First-principles data

Within DFT-r2SCAN, CoPTe (space group No. 29) is found to have a volume of 16.6 Å³/atom. Within DFT-PBEsol, Sc₂PSb (space group No. 12) is found to have a volume of 21.0 Å³/atom. Within DFT-r2SCAN, YIrO₄ (space group No. 14) is found to have a volume of 12.1 Å³/atom. Within MACE-MPA-0 (machine-learned potential), Au₃Ga₂Al (space group No. 59) is found to have a volume of 17.7 Å³/atom. Rb₂SrSnTe₄ (space group No. 121) was studied in DFT-r2SCAN, where its volume equals 39.8 Å³/atom. Within SevenNet-0 (machine-learned potential), NbPtCuNi₃ (space group No. 160) is found to have a volume of 12.7 Å³/atom. SnGePt₂O₈ (space group No. 71) was studied in SevenNet-0 (machine-learned potential), where its volume equals 11.4 Å³/atom. Cd2Hg4Zn6Te5Se7 (space group C2) was studied in Stillinger-Weber (force field), where its volume equals 27.6 Å³/atom. Within PET-OMat-S (machine-learned potential), Nb₃CrAl₂C₂ (space group No. 156) is found to have a volume of 14.0 Å³/atom. Within PET-MAD-S 1.6 (machine-learned potential), Hf₆Ta₂Si₂GeC (space group No. 5) is found to have a volume of 17.0 Å³/atom. Within PET-OMat-S (machine-learned potential), Ga₃Al₂N₂Sb₃ (space group No. 8) is found to have a volume of 20.7 Å³/atom. MgHfN₂ (space group No. 156) was studied in DFT-r2SCAN, where its volume equals 12.4 Å³/atom. Within PET-OMat-S (machine-learned potential), CrAsTe (space group No. 198) is found to have a volume of 21.8 Å³/atom. Hf2S (space group P63/mmc) was studied in DFT-PBEsol, where its volume equals 18.9 Å³/atom. In the lab, Pt3In (Pm-3m) shows a volume of 15.86 Å³/atom (diffraction). Within PET-OMAD-S (machine-learned potential), Pt₃In (space group No. 194) is found to have a volume of 16.0 Å³/atom. Within vdW-DF-cx, Pd₂S₃ (space group No. 59) is found to have a volume of 20.9 Å³/atom.